Calculated properties

Q: What does r2SCAN meta-GGA give for Ti$_2$CGe MAX phase (uniaxially strained by +1.5% along [0001])?
A: The average volume per atom is 13.4 Å^3/atom.

When Mg2FeH6 (Fm-3m) is measured, the volume is 7.38 Å³/atom (diffraction).
Task: estimate the DFT (PBEsol) result for Mg$_2$FeH$_6$ [Fm$\bar{3}$m, no. 225].
Answer: average volume per atom 7.1 Å^3/atom

Q: What does DFT (PBEsol) give for SbBN$_2$ [P$\bar{4}$m2, no. 115]?
A: The average volume per atom is 10.3 Å^3/atom.

As measured, unstrained InP (F-43m) has a volume of 25.41 Å³/atom (diffraction).
Q: What does DFT (PBEsol) give for InP (-1.5% biaxial strain parallel to (111))?
A: The average volume per atom is 24.8 Å^3/atom.

Experiment gives InI (Cmcm) a volume of 37.20 Å³/atom (diffraction).
Q: What does DFT (PBEsol) give for InI [Cmcm, no. 63]?
A: The average volume per atom is 34.7 Å^3/atom.

Task: estimate the EAM (force field) result for B2 CoAl [Pm$\bar{3}$m, no. 221] (+0.75% biaxial strain parallel to (111)).
Answer: average volume per atom 13.2 Å^3/atom

Task: estimate the PET-MAD-S 1.6 (machine-learned potential) result for Ga2BAs3 [I-4m2].
Answer: average volume per atom 19.4 Å^3/atom

Experiment gives unstrained K2Te (Fm-3m) a volume of 45.15 Å³/atom (diffraction).
Task: estimate the PET-OMat-S+D3(BJ) (machine-learned potential) result for K2Te [Fm-3m] (-1% uniaxial strain along [001]).
Answer: average volume per atom 43.8 Å^3/atom

Experimentally, unstrained AlN (P63mc) has a volume of 10.43 Å³/atom (diffraction).
Task: estimate the MEAM (force field) result for AlN (+1% biaxial strain parallel to (0001)).
Answer: average volume per atom 10.5 Å^3/atom

Task: estimate the DFT (PBE) result for TiSiC$_2$ [R3m, no. 160] (+1.5% biaxial strain parallel to (0001)).
Answer: average volume per atom 12.1 Å^3/atom

Experimentally, unstrained C (Fd-3m) has a volume of 5.67 Å³/atom (303 K, diffraction).
Q: What does DFT (PBE) give for cubic diamond (C) (+0.8% biaxial strain parallel to (001))?
A: The average volume per atom is 5.8 Å^3/atom.

Task: estimate the r2SCAN meta-GGA result for Ru$_5$Pt [R32, no. 155].
Answer: average volume per atom 13.8 Å^3/atom

Q: What does GFN1-xTB (tight binding) give for B$_3$N$_2$As [I$\bar{4}$m2, no. 119]?
A: The average volume per atom is 8.2 Å^3/atom.

As measured, unstrained AlAs (F-43m) has a volume of 22.67 Å³/atom (diffraction).
Q: What does PET-OMat-S (machine-learned potential) give for AlAs (uniaxially strained by -3% along [111])?
A: The average volume per atom is 23.1 Å^3/atom.

Task: estimate the DFT (PBEsol) result for CoNiSi4 [P4/mmm].
Answer: average volume per atom 12.6 Å^3/atom

Task: estimate the DFT (PBEsol) result for NiRu2Al3 [P-3m1].
Answer: average volume per atom 12.7 Å^3/atom

Experimentally, unstrained BaSe (Fm-3m) has a volume of 35.94 Å³/atom (diffraction).
Q: What does MS2 give for rock-salt BaSe (+0.75% biaxial strain parallel to (001))?
A: The average volume per atom is 36.8 Å^3/atom.

Q: What does DFT-LDA give for L10 TiAl (uniaxially strained by -1.6% along [110])?
A: The average volume per atom is 15.3 Å^3/atom.

Experimentally, LaCd (Pm-3m) at ambient pressure has a volume of 29.66 Å³/atom (diffraction).
Q: What does DFT-LDA give for CsCl-type LaCd (external pressure of 2 GPa)?
A: The average volume per atom is 26.9 Å^3/atom.

In the lab, KTaO3 (Pm-3m) shows a volume of 12.69 Å³/atom (298 K, diffraction).
Task: estimate the PET-OMAD-S (machine-learned potential) result for cubic perovskite KTaO$_3$.
Answer: average volume per atom 12.7 Å^3/atom

Q: What does r²SCAN+rVV10 give for B$_2$NP [Amm2, no. 38] (uniaxially strained by -1.5% along [100])?
A: The average volume per atom is 10.4 Å^3/atom.

Experimentally, CuBr (F-43m) has a volume of 23.09 Å³/atom (diffraction).
Task: estimate the DFT (PBEsol) result for γ-CuBr.
Answer: average volume per atom 21.8 Å^3/atom

In experiments on KZnAs (P63/mmc), the volume is 26.43 Å³/atom (diffraction).
Q: What does DFT (PBEsol) give for KZnAs [P6$_3$/mmc, no. 194]?
A: The average volume per atom is 25.8 Å^3/atom.

In the lab, TaC (Fm-3m) shows a volume of 11.04 Å³/atom (diffraction).
Q: What does DFT (PBEsol) give for rock-salt TaC?
A: The average volume per atom is 10.9 Å^3/atom.